Computed values

Within DFT-HSE06, the AsBa2GaSn(010) surface (No. 11) (6.9 Å film) is found to have a theoretical min. direct gap of 0.222 eV.
AgAu8Pd2 (No. 12) was studied in EAM (force field), where its wavenumber of the lowest-lying optical phonon at the Brillouin zone centre (negative if imaginary) equals 57.79 cm^-1.
A lead substitutional on arsenic (Pb(As)) in As2MgPd7Sb2 (No. 12) (1 in 8) was studied in r2SCAN+rVV10+SOC (remark: doubtful: it includes the strain energy of another functional's geometry), where its substitution energy E_sub equals 0.8 eV.
Within DFT-HSE06, pyrite-type platinum pernitride is found to have a theoretical E_gap of 2.6 eV.
Measurements on MoTe2 (2H hexagonal, P63/mmc) find a band gap of 0.83 eV. Within DFT (LDA), molybdenum ditelluride (No. 186) is found to have a theoretical E_gap of 0.7 eV.
Within DFT-HSE06, neutral antisite molybdenum on the aluminum sublattice (Mo(Al)) (next to 4 Al, 2 Mo and 6 Ti) in Al3MoTi4 (No. 8) (32-atom cell, from the pure elements) (remark: doubtful: it includes the strain energy of another functional's geometry) is found to have a ΔE_f of 1.0 eV.
the Cl5Cs2Tl3(010) surface (No. 12) (6.8 Å film) was studied in DFT-HSE06, where its ionization potential (IP) equals 5.3 eV.
Within DFT-PBEsol, the (010) surface of Cu2CdGeS3Te (Cm) (4.0 Å film) is found to have a surface energy σ of 0.5 J/m2.
BaCoSeSO8 (Cm) was studied in DFT-PBEsol, where its cell volume per atom equals 14 Å³ per atom.
Within DFT-HSE06, a neutral calcium vacancy defect (Vac(Ca)) in Ca2Mg5Y (No. 139) (32-atom cell, from the pure elements) (remark: doubtful: it includes the strain energy of another functional's geometry) is found to have a ΔE_f of 1.4 eV.
Within DFT-PBEsol, CsK3Sc4Te8 (No. 44) (remark: doubtful) is found to have a m_e* of 0.60 m₀.
Within DFT-r2SCAN, TiCu9 (C2/m) is found to have a DOS within ~0.4 eV of E_F of 0.402 states/eV per atom.